Na6CS (R-3m) by AM05 -> calculated band gap 0.0 eV
CuZnO2 (Pmma) by r²SCAN+rVV10 -> calculated band gap 0.0 eV
NbTaLi₂O₆ (R3, no. 146) by PBEsol -> hole mass (harmonic mean over directions) 2.041 m_e
SnMg₂SiO₆ (R3, no. 146) by r²SCAN (remark: without LO-TO splitting) -> highest zone-center phonon frequency 714 cm⁻¹
HfZrV2O8 (Pm) by PBEsol -> net magnetic moment 0.2 μB per atom
Ga₃In₄As₃Sb₄ (Cm, no. 8) by PBEsol -> formation energy -0.1 eV per atom
Fe2P-type Pt₂Ge, +2.25% uniaxial strain along [1-100] by optB86b-vdW -> calculated band gap 0.0 eV
ZnAgYP₂ (P3m1, no. 156) by PET-MAD-S 1.6 (machine-learned potential) -> elastic constant C44 4.72 GPa, Poisson's ratio (Hill average) 0.404, longitudinal speed of sound in a polycrystal 4.409 km/s, transverse speed of sound in a polycrystal 1.770 km/s, elastic Debye temperature 222.2 K
B1 CsCl by HSEsol -> calculated smallest direct gap 6.237 eV [experiment: CsCl (Pm-3m): band gap = 8.3 eV]
Zr₄HfSe₁₀ (I4/m, no. 87) by SevenNet-0 (machine-learned potential) (remark: without LO-TO splitting) -> highest zone-center phonon frequency 188 cm⁻¹
A15 Nb₃Si by TPSS (remark: doubtful) -> density of states within about 0.2 eV of the Fermi level 1.277 states/eV per atom
PbSe (Pm3̄m, no. 221) by rev-vdW-DF2 (remark: doubtful) -> density of states within about 0.4 eV of the Fermi level 0.366 states/eV per atom